Computed values

PBEsol gives hexagonal tungsten dinitride (P63/mmc) (+2.4% uniaxial strain parallel to [0001]) a V/N of 9.5 A^3/atom. In the lab, unstrained WN2 (R-3m) shows a volume of 13.18 Å³/atom (diffraction).
optB88-vdW gives tetragonal Fe2Sr3O5Br2 (I4/mmm) (+1.5% (001) biaxial strain, out-of-plane dimension fixed) (remark: not the ground state) a calculated band gap E_g of 0.00 eV.
PBEsol gives monoclinic K6Si2O7 (P21/c) (+2.4% strain along the [010] axis, no transverse cell relaxation) an average electron effective mass of 0.47 m₀.
LDA predicts that GaBSb2 (R3m) (on the lattice of InBSb2) has an electronic density of states near the Fermi level (within about 0.2 eV) of 0.085 states/eV per atom.
MS2 gives GaY5N6 (P-6m2) a direction-averaged hole mass m_h (harmonic mean) of 0.325 m₀.
PBE predicts that tetragonal TaLi2PO6 (P4/m) has a formation energy of -2.16 eV/atom.
PBE predicts that tetragonal SnCO4 (I-4) (under biaxial strain of +2.4% in the (001) plane) has a unit-cell parameter a of 4.958 Å, a lattice constant c of 6.472 Å, a ρ of 4.064 g/cm3, a mean nearest-neighbor separation of 1.505 Å, a smallest first-neighbour distance of tin of 2.003 Å and a longest center-to-vertex distance in the Sn coordination polyhedron of 2.003 Å.
PBEsol gives IrAl3 (R-3m) a V/N of 15.1 A^3/atom.